{"compound": "Y2Ir2Zn", "space_group": "#71", "method": "PET-MAD-S 1.6 (machine-learned potential)", "volume per atom [Å³ per atom]": 19.9}
{"compound": "InGaAl2N4", "space_group": "#111", "system": "-1% equibiaxial strain in (001)", "method": "PET-OMat-S (machine-learned potential)", "volume per atom [Å³ per atom]": 12.0}
{"compound": "TiPd", "space_group": "P4/nmm", "method": "MS-B86bl", "volume per atom [Å³ per atom]": 15.8, "measured": "TiPd (Pm-3m): volume = 16.08 Å³/atom (diffraction)"}
{"compound": "delta-Pd2Al3", "method": "SG4", "volume per atom [Å³ per atom]": 15.8}
{"compound": "Tl2Li3I5", "space_group": "#12", "method": "DFT-LDA", "remark": "doubtful: this method may have relaxed the cell to another structure than the given one", "volume per atom [Å³ per atom]": 30.4}
{"compound": "Cs2RuClBr5", "space_group": "#107", "method": "r2SCAN meta-GGA", "volume per atom [Å³ per atom]": 34.4}
{"compound": "ZrIn2", "space_group": "#70", "method": "MACE-MPA-0 (machine-learned potential)", "volume per atom [Å³ per atom]": 23.4}
{"compound": "Hg2ZnSe3", "space_group": "#156", "system": "under 8 GPa pressure", "method": "DFT (PBEsol)", "volume per atom [Å³ per atom]": 23.7}
{"compound": "HfPtSSe3", "space_group": "#156", "system": "+4.5% equibiaxial strain in (0001)", "method": "r2SCAN+D3(BJ)", "volume per atom [Å³ per atom]": 24.0}
{"compound": "Pb3Sn2SeTe4", "space_group": "#107", "system": "uniaxial strain ε = +2.4% along [100]", "method": "r2SCAN meta-GGA", "volume per atom [Å³ per atom]": 33.5}
{"compound": "PtTe", "space_group": "#63", "method": "r2SCAN+SOC", "volume per atom [Å³ per atom]": 22.3, "measured": "PtTe (P63/mmc): volume = 19.93 Å³/atom (diffraction)"}
{"compound": "FeCo4Mn", "space_group": "P6/mmm", "system": "+2.4% uniaxial strain along [0001]", "method": "DFT (PBEsol)", "remark": "doubtful", "volume per atom [Å³ per atom]": 10.8}
{"compound": "HfTaSi", "space_group": "#129", "method": "DFT (PBEsol)", "volume per atom [Å³ per atom]": 17.4}
{"compound": "Heusler FeCo2Ge", "space_group": "#225", "system": "uniaxial strain ε = +1.2% along [110]", "method": "r2SCAN meta-GGA", "volume per atom [Å³ per atom]": 11.7}
{"compound": "NaSrZnAs", "space_group": "Imm2", "method": "r2SCAN+D4", "volume per atom [Å³ per atom]": 24.9}
{"compound": "rhombohedral nickel carbide", "method": "rev-vdW-DF2", "volume per atom [Å³ per atom]": 9.7}